HfTaNbC3 (I4mm) was studied in PET-OMAD-S (machine-learned potential) (remark: without LO-TO splitting), where its highest optical phonon frequency at Γ equals 649 cm-1.
Within DFT (PBEsol), ordered Mg<sub>0.5</sub>Zn<sub>0.5</sub>O (P-4m2, no. 115) ((100) biaxial strain, ε = -2%) is found to have a volume per atom of 11.6 A^3/atom.
Mo<sub>2</sub>Ta<sub>2</sub>CN (I-4m2, no. 119) was studied in DFT (PBEsol), where its density equals 12.77 g/cm^3, its average nearest-neighbor distance equals 2.092 Å, its cell length a equals 4.334 Å, its length of lattice vector c equals 8.027 Å and its mean Ta-site bond distance (CN = 3) equals 2.143 Å.
Within DFT (r2SCAN), alpha-tantalum hemicarbide (P-3m1, no. 164) is found to have a ρ<sub>ab</sub> (phonon-limited, 300 K) of 15.25 μΩ-cm, a phonon-limited electrical resistivity ρ<sub>c</sub> at 300 K of 12.04 μΩ-cm, an electron-phonon coupling strength λ of 0.195 and a mean free path of electrons at 300 K of 17.71 nm. In the lab, it shows a resistivity of 49 μΩ cm (293 K).
Within SCAN, GaAl3N4 (P-4m2) is found to have a volume per atom of 10.6 A^3/atom.
Within PET-OMAD-S (machine-learned potential), antifluorite lithium selenide is found to have a volume per atom of 17.5 A^3/atom. In experiments on it, the volume is 18.05 Å³/atom (diffraction).
Within DFT-LDA, ordered Mg<sub>0.5</sub>Zn<sub>0.5</sub>Se (P3m1, no. 156) (-1.5% biaxial strain in (0001), no Poisson relaxation) is found to have a reciprocal of the direction-averaged inverse hole effective mass of 0.336 m₀, an E(ε) − E(0) of 4.869 meV per atom and a direction-averaged in-plane stress σ<sub>ip</sub> (positive for tension) of -2.173 GPa.
gallium phosphide was studied in DFT (PBEsol), where its reciprocal of the direction-averaged inverse hole effective mass equals 0.206 m₀, its isotropic shear modulus μ (Hill approximation) equals 53.18 GPa, its modulus of elasticity (Hill average) equals 131.9 GPa, its single-crystal elastic constant C11 equals 134.3 GPa, its single-crystal elastic constant C12 equals 59.98 GPa and its single-crystal elastic constant C44 equals 67.62 GPa. Experimentally, GaP (F-43m) has a hole mass of 0.5 m_e (mean value), a shear modulus of 58 GPa (zincblende, isotropic polycrystal average), a Young's modulus of 142.9 GPa (zincblende, isotropic polycrystal average), a C11 of 141.2 GPa (single crystal, 300 K), a C12 of 62.53 GPa (zincblende, single crystal, 300 K, n-type, 1-8e16 cm-3) and a C44 of 70.47 GPa (zincblende, single crystal, 300 K, n-type, 1-8e16 cm-3).
Within DFT (PBEsol), Nb<sub>2</sub>W<sub>3</sub> (I4/mmm, no. 139) is found to have a room-temperature resistivity of 5.0 μΩ-cm.
B2 AgSc (at 7.5 GPa) was studied in DFT (PBEsol), where its cell length a equals 3.305 Å, its density equals 7.031 g/cm^3, its average nearest-neighbor distance equals 2.862 Å, its minimum distance from Ag to its nearest neighbors equals 2.862 Å, its first-shell Ag bond distance (max.) equals 2.862 Å and its change in cell volume equals -6.695 %. Experimentally, AgSc (CsCl type, Pm-3m) at ambient pressure has a = 3.412 Å (298 K).
Within DFT-LDA, cubic cadmium selenide (F-43m, no. 216) (-2.4% [001] uniaxial strain, lateral dimensions fixed) is found to have a conduction-band effective mass of 0.05 m₀. In experiments on CdSe (F-43m), the electron mass is 0.119 m_e (film, doped, 10.5 nm, 4.2 K, cyclotron resonance).
cadmium telluride (P6<sub>3</sub>/mmc, no. 194) was studied in AM05, where its average DOS within approximately ±0.2 eV of the Fermi level equals 0.253 states/eV per atom, its avg. Fermi velocity v<sub>F</sub> equals 4.605 10⁵ m/s and its total energy per atom referenced to the zinc-blende (B3) structure equals 186.7 meV per atom.
Within MACE-MPA-0 (machine-learned potential), NiSn2 (P-3m1) is found to have a volume per atom of 21.1 A^3/atom.
cubic perovskite cesium cadmium chloride was studied in PBEsol+D3 (remark: doubtful), where its reciprocal of the direction-averaged inverse hole effective mass equals 0.549 m₀.
Within DFT (PBEsol), TiSiC<sub>2</sub> (P3m1, no. 156) (+2.25% uniaxial deformation along [11-20]) is found to have a reciprocal of the direction-averaged inverse hole effective mass of 0.331 m₀, an isotropic shear modulus μ (Hill approximation) of 76.92 GPa, a modulus of elasticity (Hill average) of 200.3 GPa, an E(ε) − E(0) of 4.080 meV per atom and a σ (uniaxial, tension positive) of 5.018 GPa.
Within DFT (PBEsol), CdAs2 (I4122) (-0.8% biaxial strain in the (001) plane) is found to have a cell length a of 7.893 Å, a length of lattice vector c of 4.705 Å, a density of 5.942 g/cm^3, an average nearest-neighbor distance of 2.531 Å, a minimum distance from As to its nearest neighbors of 2.453 Å and a first-shell As bond distance (max.) of 2.685 Å. Experiment gives unstrained CdAs2 (I4122) a = 7.95, c = 4.67 Å (powder, X-ray diffraction). Experiment gives unstrained CdAs2 (tetragonal, I4122) a density of 5.8 g/cm³.
D022 niobium trialuminide (I4/mmm, no. 139) was studied in DFT (r2SCAN), where its volume per atom equals 15.8 A^3/atom.
Within DFT (PBE), CuLuS<sub>2</sub> (P3m1, no. 156) is found to have a theoretical minimum direct energy gap of 1.885 eV.
Mg4TlAg3 (Im-3m) was studied in DFT-LDA, where its average DOS within approximately ±0.4 eV of the Fermi level equals 0.265 states/eV per atom and its energy of mixing ΔE<sub>mix</sub> (reference states: MgTl and MgAg, both in space group Pm-3m) equals 33.32 meV per atom.
IrRu<sub>5</sub> (R32, no. 155) was studied in SevenNet-l3i5 (machine-learned potential), where its volume per atom equals 14.0 A^3/atom.
hexagonal close-packed magnesium was studied in DFT (PBEsol), where its average DOS within approximately ±0.2 eV of the Fermi level equals 0.428 states/eV per atom, its direction-averaged Drude plasma frequency equals 7.675 eV, its in-plane Drude plasma frequency equals 7.467 eV, its Drude plasma energy ħω_p along the c axis equals 8.075 eV, its ρ<sub>0λ</sub> averaged over transport directions equals 9.772 10⁻¹⁶ Ω m² and its in-plane ρ<sub>0</sub> × λ (⊥ c) equals 10.19 10⁻¹⁶ Ω m².
zinc-blende InP (F-43m) was studied in DFT (PBE), where its conduction-band effective mass equals 0.05 m₀. As measured, InP (F-43m) has an electron mass of 0.077 m_e (zincblende, 300 K).
ordered BeSe<sub>0.625</sub>S<sub>0.375</sub> (I-4m2, no. 119) was studied in DFT (PBEsol), where its mean phonon thermal conductivity κ<sub>ph</sub> at a temperature of 300 K equals 60.55 W/(m·K), its κ<sub>ph</sub>(300 K) perpendicular to the c axis equals 61.56 W/(m·K), its c-axis lattice thermal conductivity at 300 K equals 58.52 W/(m·K) and its orientation-averaged phonon thermal conductivity at 300 K for isotopically pure material equals 80.11 W/(m·K).
Within DFT (PBEsol), cubic boron phosphide is found to have a formation enthalpy of -0.44 eV atom⁻¹. In the lab, it shows a formation enthalpy of -29 kcal/mol (cubic, 295 K, from violet phosphorus).
hcp rhenium ((10-10) biaxial strain, ε = -3%) was studied in DFT (PBEsol) (remark: doubtful), where its avg. Fermi velocity v<sub>F</sub> equals 4.847 10⁵ m/s.
In<sub>3</sub>Pd<sub>2</sub> (P-3m1, no. 164) was studied in rev-vdW-DF2, where its volume per atom equals 20.6 A^3/atom.
VInNAs (P3m1, no. 156) was studied in DFT (PBEsol) (remark: doubtful), where its average DOS within approximately ±0.2 eV of the Fermi level equals 0.858 states/eV per atom and its avg. Fermi velocity v<sub>F</sub> equals 3.426 10⁵ m/s.
Within DFT (PBEsol), ZrSiC<sub>2</sub> (P3m1, no. 156) (-4.5% biaxial strain in (0001), no Poisson relaxation) is found to have an E(ε) − E(0) of 67.16 meV per atom and a direction-averaged in-plane stress σ<sub>ip</sub> (positive for tension) of -19.61 GPa.
AlB2-type scandium diboride (P6/mmm, no. 191) was studied in DFT-LDA, where its average DOS within approximately ±0.2 eV of the Fermi level equals 0.305 states/eV per atom, its avg. Fermi velocity v<sub>F</sub> equals 6.040 10⁵ m/s, its isotropic shear modulus μ (Hill approximation) equals 212.4 GPa, its modulus of elasticity (Hill average) equals 477.7 GPa, its single-crystal elastic constant C11 equals 536.9 GPa and its single-crystal elastic constant C12 equals 54.16 GPa. As measured, it has a Young's modulus of 480 GPa (experiment quoted from Levchenko et al.).
NbVHfN<sub>3</sub> (I4mm, no. 107) was studied in DFT (r2SCAN), where its volume per atom equals 10.6 A^3/atom.
Within DFT (PBE), NaCl-type strontium selenide is found to have a reciprocal of the direction-averaged inverse hole effective mass of 0.421 m₀.
Within HSE06@PBE, AlGaInP<sub>3</sub> (P3m1, no. 156) (+2.4% uniaxial deformation along [0001]) is found to have a theoretical minimum direct energy gap of 1.859 eV.